Q: What does PET-OMat-S (machine-learned potential) give for PdBaO3 (P6_3/mmc, no. 194)?
A: The lowest optical phonon frequency at Γ (imaginary shown as negative) is -57.03 cm-1.

Task: estimate the SevenNet-0 (machine-learned potential) result for In4Au3 (C2/m, no. 12).
Answer: atomic volume 24.2 Å³/atom

Task: estimate the HSE06@PBE result for Ta2MoO8 (Cmm2) (at 5 GPa).
Answer: calculated minimum direct band gap 3.297 eV

Task: estimate the DFT (PBEsol) result for MoZn2O4 (C2/c, no. 15).
Answer: E_form -1.52 eV per atom

Task: estimate the DFT (PBEsol) result for Sn2GaAlBa2H2 (P3m1, no. 156).
Answer: atomic volume 23.4 Å³/atom

Task: estimate the DFT (PBEsol) result for B4P3Sb (Amm2, no. 38).
Answer: calculated minimum direct band gap 0.494 eV

Q: What does DFT (r2SCAN) give for Ag8Ta (I4/mmm, no. 139) (at 2 GPa)?
A: The lattice parameter a is 10.38 Å, the unit-cell edge length c is 2.876 Å, the volumetric mass density is 11.19 g cm⁻³, the avg. NN distance rNN is 2.829 Å, the minimum first-shell coordination distance d_min of Ag is 2.816 Å and the longest Ag–X distance (X = first-shell neighbor) is 2.876 Å.

Task: estimate the PET-OMat-S (machine-learned potential) result for WMoIr2Ru4 (Amm2).
Answer: G_VRH 164.3 GPa, VRH Young's modulus 415.6 GPa, Poisson's ratio (Voigt–Reuss–Hill average) 0.265, polycrystalline longitudinal elastic wave velocity vl 5.771 km s⁻¹, shear sound speed (polycrystalline) 3.265 km s⁻¹ and elastic Debye temperature θD 444.5 K

Q: What does DFT (PBEsol) give for RuRe3 (Imm2, no. 44) (under uniaxial strain of -2.4% in the [001] direction)?
A: The atomic volume is 14.1 Å³/atom.

Task: estimate the WC result for Rh2Pd3 (R-3m) (+0.8% uniaxial strain along [1-100]).
Answer: DOS within ~0.2 eV of EF 1.703 states/eV per atom

Task: estimate the DFT (r2SCAN) result for NiCu3Zr12 (I4/mmm, no. 139).
Answer: DOS within ~0.4 eV of EF 0.881 states/eV per atom

Task: estimate the AM05 result for MoCa2O5 (I4mm, no. 107) (remark: doubtful).
Answer: orientationally averaged effective hole mass (harmonic average) 2.241 m_e

Task: estimate the TASK result for PtVS4 (Cm, no. 8) (up-up-down magnetic order).
Answer: max. atomic spin moment ms 1.319 μ_B

Q: What does DFT (r2SCAN) give for AlCo4Mn2Ge (P4/mmm, no. 123) (under uniaxial strain of +1.5% in the [001] direction)?
A: The atomic volume is 11.5 Å³/atom.

Q: What does DFT-LDA give for Pt2SnSe6 (C2/m, no. 12) (under uniaxial strain of -1% in the [010] direction)?
A: The orientationally averaged effective hole mass (harmonic average) is 0.424 m_e.

Q: What does SCAN give for fluorite-type platinum dialuminide (Fm-3m, no. 225)?
A: The atomic volume is 16.8 Å³/atom.
In the lab, PtAl2 (Fm-3m) shows a volume of 17.20 Å³/atom (diffraction).